Simulation summary

According to MACE-MPA-0 (machine-learned potential), KCoF3 in P4/mmm (at 1.5 GPa) has a mean atomic volume of 13.9 Å³ per atom. Measurements on KCoF3 (Pm-3m) at ambient pressure find a volume of 13.49 Å³/atom (diffraction).

At the r2SCAN level, ordered In$_{0.875}$Al$_{0.125}$N in #6 shows a unit-cell parameter a of 6.058 Å, a unit-cell edge length b of 3.487 Å, a unit cell dimension c of 11.30 Å, a ρ of 6.559 g/cm³, a mean nearest-neighbour (NN) spacing of 2.088 Å and an angle between the a and c axes of the conventional cell of 90.04 °.

According to PBEsol, ordered W$_{0.5}$Mo$_{0.5}$N in #9 (+1.5% (010) biaxial strain) has a DOS within ~0.4 eV of E$_F$ of 0.409 states/eV per atom, an energy relative to the unstrained structure of 9.994 meV/atom and an average in-plane stress (tensile positive) of 10.75 GPa.

According to PET-OMat-S (machine-learned potential), lanthanum boride (LaB$_2$) in #139 has a mean atomic volume of 19.1 Å³ per atom.

At the PBEsol level, the Mn-Au-Pd-Ni compound Mn$_2$AuPdNi$_4$ in #47 shows a net magnetization of 1.20 Bohr magnetons per atom.

At the EAM (force field) level, Co2PtCu4 in R3m (-3.6% biaxial strain in the (0001) plane) shows a mean atomic volume of 11.5 Å³ per atom.

At the PBE level, a sheet of GeBiSbTe4 shows a calculated E$_g$ of 0.87 eV.

At the LDA level, 3C-SiC shows a bulk elastic modulus of 228 GPa. Measurements on it find a bulk modulus of 224 GPa (β (cubic)).

At the PET-OMat-S (machine-learned potential) level, hafnium tungsten vanadium carbide (HfWVC$_3$) in #164 (P$\bar{3}$m1 atomic arrangement with 33% mixed pairs) shows a bulk elastic modulus of 288 GPa.

At the PBE level, TiVCN in R3m shows a mean atomic volume of 9.4 Å³ per atom.

According to PBEsol, the Fe-Co-Pt-Ni compound Fe$_5$Co$_3$PtNi in #38 (-2% (001) biaxial strain) has a mean atomic volume of 11.2 Å³ per atom.

At the HSE06@PBE level, rubidium palladium bromide (Rb$_2$PdBr$_4$) in #123 (cell parameters taken from K$_2$PdBr$_4$) shows a calculated E$_g$ of 2.60 eV.